Simulation summary

Formula & Space group & System & Functional & ΔEf [eV/atom] & experimental value \\
\hline
GeSi3 & P2/m & - & PET-OMAD-S (machine-learned potential) & 0.01 & - \\
CaMn2As2O10 & Fddd & - & PBE+U & -1.92 & - \\
PbTiO3 & R3m & - & SevenNet-l3i5 (machine-learned potential) & -2.31 & PbTiO3 (P4mm): formation enthalpy -1191 kJ/mol (single crystal, 298 K, Knudsen effusion mass spectrometry with DSC heat capacities) \\
HfTiO4 & P4/nbm & started as P4/nbm & PW91 & -3.35 & HfTiO4 (orthorhombic alpha-PbO2 type, disordered, Pbcn): formation enthalpy -2034 kJ/mol (powder, 298 K, oxide-melt solution calorimetry with tabulated oxide enthalpies) \\
CdZnO2 & P4/mmm & - & DFT (PBE) & -1.05 & - \\
BaCaPd4P4 & I4/mmm & - & r2SCAN meta-GGA & -0.83 & - \\
HfSSe & - & 2D slab & DFT (PBEsol) & -1.45 & - \\
In3V3N8 & P-6 & - & DFT (PBE) & -0.18 & - \\
Gd2Re2O7Br2 & C2/m & - & PBE+U & -2.49 & - \\
ThO2 & I41/amd & - & DFT (PBEsol) & -3.70 & ThO2 (Fm-3m): formation enthalpy -1226 kJ/mol (298.15 K) \\
MgLu2O4 & I4/mmm & - & DFT-LDA & -3.53 & - \\
CdMnSe2 & Pm & - & r2SCAN meta-GGA & -0.84 & - \\
CdHg2SeTe2 & P3m1 & - & DFT (PBEsol) & -0.23 & - \\
As2Sb2S3Te3 & Cm & - & PBE+D3(BJ) & -0.12 & - \\
CrNbO2S2 & Cmmm & - & DFT (PBE) & -1.42 & - \\
Al2MoO6 & P-31m & - & vdW-DF-C09 & -2.72 & - \\